[r2SCAN+rVV10] tetragonal AgCo5Ti4 [P4/mmm, No. 123], (110) face, 8.4 Å film: DOS within ~0.2 eV of EF = 0.679 states/eV per atom
[HSE06+D3] YTeBr [Pmmn], sheet, 1 layer: cleavage energy Ecl = 0.16 J/m2
[WC] ilmenite-type O3TiZn: theoretical largest energy gap near the Fermi level = 3.122 eV, theoretical energy gap between occupied and unoccupied states = 3.122 eV [experiment: band gap = 3.06 eV]
[HSE] orthorhombic CaFeO3: DOS within ~0.4 eV of EF = 0.086 states/eV per atom, spin polarisation near the Fermi level = 99.99 %, maximum spin magnetic moment on a single atom = 3.608 μ_B [experiment: ordered moment = 3.5 μB (for Fe, the larger of two Fe moments, in a spiral model, at 15 K, by neutron diffraction, on a powder)]